Computed values

We ran HSE06@PBE on YIn2AlO6 (R3, No. 146) (under uniaxial strain of +0.8% in the [0001] direction) and found that its calculated band gap is 3.9 eV.

We ran DFT-LDA on Fe (I-43m, No. 217) and found that its magnetic moment is 0.4 μ_B/atom. In the lab, Fe (phase not stated) shows a saturation moment per atom of 2.22 μB (bulk crystalline).

We ran r2SCAN meta-GGA on AgCuCr2Se4 (Cm, No. 8) ((001) biaxial strain, ε = +3%) and found that its highest spin moment of any atom is 3.118 μ_B.

We ran DFT (PBE) on cubic ZrN and found that its electronic DOS in a window of about ±0.2 eV centered on the Fermi energy is 0.327 states/eV per atom and its mean Fermi velocity ⟨vF⟩ is 10.33 10⁵ m/s.

We ran DFT (PBEsol) on MnRhAsBi (P3m1, No. 156) and found that its electronic DOS in a window of about ±0.2 eV centered on the Fermi energy is 0.641 states/eV per atom, its mean Fermi velocity ⟨vF⟩ is 4.191 10⁵ m/s, its spin polarization near the Fermi level is -0.80 % and its highest spin moment of any atom is 3.591 μ_B.

When a free-standing 2D crystal of ordered Sn0.5Ge0.5S is calculated with GLLB-SC, the calculated minimum vertical band gap is 2.129 eV.

We ran r2SCAN meta-GGA on ThFe4Al8 (I4/mmm, No. 139) and found that its magnetic moment is 0.5 μ_B/atom.

We ran DFT (PBE) on Sc2AlN3 (P-3m1) (remark: doubtful: it includes the strain energy of another functional's geometry) and found that its formation enthalpy is -1.6 eV atom⁻¹.

When Ga2AlN3 (P3m1, No. 156) (under uniaxial strain of -1.5% in the [11-20] direction) is calculated with B3LYP, the calculated band gap is 4.3 eV. Measurements on Ga2AlN3 (alloy, P63mc) find a band gap of 4.09 eV (film, photoluminescence peak).

When Ga7P2As5 (R3m, No. 160) is calculated with PET-OMat-S (machine-learned potential) (remark: without LO-TO splitting), the highest phonon wavenumber at q = 0 (without LO–TO splitting) is 349 cm⁻¹.

We ran DFT (PBEsol) on ordered Sn0.5Ge0.25Si0.25O2 (Cmm2, No. 35) and found that its unit-cell edge length a is 6.407 Å, its b lattice parameter is 6.422 Å, its c is 6.027 Å, its D_calc is 6.241 g cm⁻³, its mean distance to the closest neighbouring atom is 1.874 Å and its shortest Si–neighbor distance in the first coordination shell is 1.803 Å.

We ran DFT (PBE) on In3BAl2N6 (Cm, No. 8) and found that its D_calc is 5.537 g cm⁻³, its mean distance to the closest neighbouring atom is 1.885 Å, its unit-cell edge length a is 12.06 Å, its b lattice parameter is 3.269 Å, its c is 7.724 Å and its β (conventional cell) is 103.8 °.

When CaBi2SnO6 (R-3) (+0.75% biaxial strain in the (0001) plane) is calculated with AM05, the cell volume per atom is 15 Å³/atom.

When LaScO3 (P3m1, No. 156) (pressure: 2 GPa) is calculated with DFT (PBEsol), the electron effective mass m* is 1.02 m_0.

We ran DFT (PBEsol) on LaCuPS (P4/nmm, No. 129) and found that its formation enthalpy is -1.1 eV atom⁻¹.

We ran DFT (PBEsol) on Pt3In2 (P6_3/mmc, No. 194) (under uniaxial strain of -0.75% in the [0001] direction) and found that its unit-cell edge length a is 5.591 Å, its c is 13.62 Å, its D_calc is 14.68 g cm⁻³, its mean distance to the closest neighbouring atom is 2.737 Å, its shortest In–neighbor distance in the first coordination shell is 2.722 Å and its longest center-to-vertex distance in the In coordination polyhedron is 2.883 Å. In the lab, unstrained Pt3In2 (hexagonal Pt3Tl2 type, P63/mmc) shows a = 5.576, c = 13.692 Å (300 K, x-ray powder diffraction).

When ReSSe (R3m) is calculated with PBE+D3(BJ), the formation enthalpy is -0.3 eV atom⁻¹.

We ran HSE06 hybrid DFT on KLaZr2O6 (I-42m) and found that its calculated band gap is 5.4 eV.

We ran HSE06 hybrid DFT on ordered ZnS0.5Se0.5 (P3m1, No. 156) (under biaxial strain of +2% in the (0001) plane, other dimensions fixed) and found that its calculated band gap is 2.4 eV.

When CsRbO (F-43m, No. 216) is calculated with SevenNet-l3i5 (machine-learned potential), the cell volume per atom is 29 Å³/atom.

When AlB2-type ScZn2 (pressure: 3 GPa) is calculated with AM05, the electronic DOS in a window of about ±0.2 eV centered on the Fermi energy is 0.700 states/eV per atom and the mean Fermi velocity ⟨vF⟩ is 4.724 10⁵ m/s.

When double perovskite MgPb2TeO6 (Fm-3m, No. 225) is calculated with PET-OMAD-S (machine-learned potential) (remark: without LO-TO splitting), the highest phonon wavenumber at q = 0 (without LO–TO splitting) is 749 cm⁻¹. Experimentally, it has a highest zone-centre phonon of 761 cm⁻¹ (powder, Raman).

When ordered W0.5Mo0.5S2 (P-6m2, No. 187) is calculated with GFN1-xTB (tight binding) (remark: doubtful: it relaxed to a cell whose proportions differ from the given one's by over 8%), the cell volume per atom is 17 Å³/atom.

We ran PET-OMAD-S (machine-learned potential) on WSi3O8 (Cmmm, No. 65) and found that its Hill-averaged shear modulus GH is 159.5 GPa, its E_Hill is 401.2 GPa, its isotropic Poisson ratio (VRH) is 0.258, its longitudinal wave velocity of the polycrystalline aggregate is 8.837 km/s, its isotropic aggregate VS is 5.048 km/s and its θD from elastic constants is 810.3 K.

When ScSbSeTe2 (P2_1/m, No. 11) is calculated with DFT (PBEsol), the electron effective mass m* is 0.80 m_0.

We ran r2SCAN meta-GGA on ordered Mg0.2Zn0.8O (Cm, No. 8) ((100) biaxial strain, ε = -0.5%) and found that its strain-induced change in total energy is 0.378 meV per atom and its mean biaxial stress (tension positive) is -0.969 GPa.

When TiN (Fm-3m) (on the lattice of ZrN) is calculated with DFT-LDA, the electronic DOS in a window of about ±0.2 eV centered on the Fermi energy is 0.606 states/eV per atom and the mean Fermi velocity ⟨vF⟩ is 5.318 10⁵ m/s.

When ordered Si0.5Ge0.5 (P6_3mc, No. 186) ((11-20) biaxial strain, ε = -4.5%) is calculated with Tersoff (force field), the cell volume per atom is 20 Å³/atom.

When monoclinic InSe (C2/m, No. 12) ((010) biaxial strain, ε = +1.5%) is calculated with PBE+D3(BJ), the cell volume per atom is 26 Å³/atom.

When NaCl-type ZrS is calculated with DFT (PBEsol), the electronic DOS in a window of about ±0.2 eV centered on the Fermi energy is 0.619 states/eV per atom, the mean Fermi velocity ⟨vF⟩ is 8.266 10⁵ m/s, the Hill-averaged shear modulus GH is 63.26 GPa, the E_Hill is 166.4 GPa, the elastic constant C11 is 360.4 GPa and the elastic constant C12 is 45.40 GPa.

When ScAuP (P-62m, No. 189) is calculated with DFT (PBE), the electronic DOS in a window of about ±0.2 eV centered on the Fermi energy is 0.863 states/eV per atom.

When Zr3Se2S4 (P-1, No. 2) ((001) biaxial strain, ε = +0.5%) is calculated with DFT (PBEsol), the hole eff. mass (directional harmonic avg.) is 0.678 m_0.